- Co-Ni compound Co4Ni (Immm, No. 71), -0.8% biaxial strain in the (100) plane: PET-OMat-S (machine-learned potential) energy relative to the unstrained cell 1.620 meV/atom, mean in-plane stress, positive in tension -3.013 GPa
- tantalum molybdenum nitride (TaMoN2) (P-6m2, No. 187): TM energy of formation -0.8 eV per atom
- Cr-Rh-Pb compound CrRh2Pb (I4/mmm, No. 139), +2% biaxial strain in the (001) plane: TM reflectance at 589 nm 62.72 %, refractive index at 589 nm 3.350, extinction coefficient at 589 nm 4.126, refractive index at 193 nm 1.665, extinction coefficient at 193 nm 2.053
- TiAs4 (Cmmm): HISS+SOC density of states within about 0.4 eV of the Fermi level 0.303 states/eV per atom
- rubidium lead trichloride (I4/mcm, No. 140): r²SCAN energy of formation -1.7 eV per atom
- rubidium silver fluoride (RbAgF6) (R-3m, No. 166): r²SCAN (remark: doubtful) mean electron mass 2.99 electron masses
- Pd-Cu-In compound PdCuIn2 (P-6m2, No. 187): HSE energy of formation -0.2 eV per atom
- Mn2Hf3Si4 (C2/m), +0.75% biaxial strain in the (001) plane: r²SCAN theoretical band gap 0.0 eV
- MnFe2Ni (P4/mmm), +1.6% biaxial strain in the (001) plane: AM05 (remark: doubtful) density of states within about 0.2 eV of the Fermi level 1.073 states/eV per atom, mean Fermi velocity 3.007 10⁵ m/s, spin polarisation near the Fermi level 9.85 %, largest spin moment on one atom 1.863 μB
- CO2 (P42/mnm): HSE06+D3 elastic constant C13 5.40 GPa, elastic constant C33 11.08 GPa, elastic constant C44 6.40 GPa, Poisson's ratio (Hill average) 0.306 [measured: CO2 (Pa-3): Poisson's ratio = 0.26 (80 K)]
- Pd-Ag compound Pd3Ag2 (P4/mmm, No. 123): HSE density of states within about 0.2 eV of the Fermi level 0.443 states/eV per atom
- C12F8N4O2 (C2/m, No. 12): HSE06+D3(BJ) volume 12 Å³ per atom